Simulation summary

rhombohedral Mn3Ag3O4 [R-3m, no. 166]
functional: r2SCAN
remark: not the ground state
wavenumber of the lowest-lying optical phonon at the Brillouin zone centre (negative if imaginary): -31.97 cm^-1

monoclinic lithium triniobate (LiNb3O8) [Cm, no. 8], at p = 4 GPa
functional: PBEsol
mean atomic volume: 12.8 Å³/atom
experimental value: LiNb3O8 (P21/c) at ambient pressure: volume = 11.39 Å³/atom (diffraction)

trigonal Zn3Mg3Se5Te [P3m1, no. 156]
functional: r2SCAN+SOC
mean atomic volume: 25.5 Å³/atom

KNa2POS3 [Cm]
functional: HSE06
E_f: -1.34 eV per atom

beta-PtO2 [Pnnm]
functional: WC
calculated minimum direct band gap: 0.916 eV

trigonal Cs2NaTa3O9 [P-3m1, no. 164]
functional: HSE06
calculated minimum direct band gap: 3.337 eV

triclinic Mn2WCo3Pt3Ni3 [P-1, no. 2]
functional: HSE06
density of states within about 0.4 eV of the Fermi energy: 0.388 states/eV per atom
spin polarization near EF: 2.57 %
max. atomic spin moment ms: 4.192 μ_B
ΔE_mix vs. Pmmm MnCoPtNi and Pmmm WCoPtNi: -93.00 meV/atom

monoclinic Au2Al2SeS3 [C2, no. 5], using the Ag2Al2SeS3 cell parameters
functional: HISS
remark: without LO-TO splitting
highest phonon wavenumber at q = 0 (without LO–TO splitting): 449 cm^-1

triclinic MgCdAg2Sc2Te6 [P1, no. 1]
functional: HSE06
calculated band gap: 2.12 eV

C16 Zr2Ni, +1.5% uniaxial deformation along [110]
functional: PET-OMat-S (machine-learned potential)
remark: without LO-TO splitting
highest phonon wavenumber at q = 0 (without LO–TO splitting): 206 cm^-1

tetragonal PtCu2Al [P4/mmm, no. 123]
functional: MS2
E_f: -0.49 eV per atom

tetragonal Nb3In [P4/mmm, no. 123]
functional: LAK
calculated band gap: 0.00 eV
experimental value: Nb3In (Pm-3n): band gap = 0 eV (a metal, no gap)

trigonal BaSrAl4O8 [P-31m, no. 162]
functional: r2SCAN
static dielectric constant ε0: 10.4

monoclinic Bi4TeSe5 [Cm, no. 8]
functional: r2SCAN+D3(BJ)
wavenumber of the lowest-lying optical phonon at the Brillouin zone centre (negative if imaginary): 38.69 cm^-1

CdHgZn2Te4 [P-42m]
functional: r2SCAN
E_f: -0.46 eV per atom

Cs2MgH4 [I4/mmm], +1.6% uniaxial strain along [100]
functional: LDA
strain energy per atom: 0.464 meV/atom
uniaxial stress (tension positive): 0.603 GPa

cubic RaSrMgMoO6 [F-43m, no. 216]
functional: PBEsol
conduction-band effective mass: 1.01 m0

hexagonal LaPtSn [P-6m2, no. 187], -1.2% equibiaxial strain in (11-20)
functional: HSE06
wavenumber of the lowest-lying optical phonon at the Brillouin zone centre (negative if imaginary): 82.77 cm^-1

TaV2 Laves phase [Fd-3m, no. 227], under biaxial strain of +1.6% in the (111) plane, other dimensions fixed
functional: HSE06
remark: without LO-TO splitting
highest phonon wavenumber at q = 0 (without LO–TO splitting): 298 cm^-1

tetragonal Rb2NiBr5 [I4mm, no. 107]
functional: r2SCAN
elastic constant C44: 6.68 GPa
max. atomic spin moment ms: 0.918 μ_B
νH: 0.315
polycrystalline longitudinal sound velocity: 2.337 km/s
S-wave velocity of the polycrystalline material: 1.215 km/s
elastic-constant Debye temperature TD: 124.5 K

tetragonal ZrTaRu [I4mm, no. 107]
functional: HSE06
remark: doubtful: it includes the strain energy of another functional's geometry
E_f: -0.52 eV per atom

cubic gallium niobate (GaNbO4) [F-43m, no. 216], +0.75% uniaxial deformation along [110]
functional: PET-OMat-S (machine-learned potential)
mean atomic volume: 25.9 Å³/atom
experimental value: unstrained GaNbO4 (C2): volume = 12.59 Å³/atom (diffraction)

cubic HgMg3Te4 [P-43m, no. 215]
functional: LDA
remark: doubtful: it includes the strain energy of another functional's geometry
E_f: -0.65 eV per atom

trigonal WNbMo4 [P-3m1, no. 164]
functional: HSEsol
mean atomic volume: 15.6 Å³/atom

monoclinic HgPO2I [P21/m, no. 11]
functional: r2SCAN+D3(BJ)
highest Gamma-point phonon wavenumber of the calculated cell: 899.3 cm^-1

rhombohedral In3Ga2As4Sb [R3m, no. 160]
functional: r2SCAN+rVV10
calculated band gap: 0.00 eV

tetragonal VNb2 [I4/mmm, no. 139]
functional: HISS
wavenumber of the lowest-lying optical phonon at the Brillouin zone centre (negative if imaginary): 133.4 cm^-1

hexagonal Ti2PtNiAl2 [P-6m2, no. 187]
functional: PBEsol
density of states within about 0.2 eV of the Fermi energy: 0.758 states/eV per atom
isotropic shear modulus μ (Hill approximation): 51.16 GPa
E_Hill: 138.6 GPa
elastic constant C11: 290.4 GPa
elastic constant C12: 129.9 GPa
elastic constant C13: 104.3 GPa

hexagonal magnesium boron nitride (Mg3BN3) [P63/m, no. 176], at p = 9 GPa
functional: PBEsol
mean atomic volume: 9.5 Å³/atom
experimental value: Mg3BN3 (P63/mmc) at ambient pressure: volume = 12.46 Å³/atom (diffraction)

monoclinic ZrScRh10 [C2/m, no. 12], -0.75% uniaxial deformation along [100]
functional: PET-OMAD-S (machine-learned potential)
mean atomic volume: 14.3 Å³/atom

trigonal Hg3Zn5S5Se3 [P3m1, no. 156], under biaxial strain of +2.4% in the (0001) plane, other dimensions fixed
functional: HSE06
calculated band gap: 0.79 eV

tetragonal Hf3ScPd2Au6 [I4mm, no. 107]
functional: PET-OMat-S (machine-learned potential)
B0: 148 GPa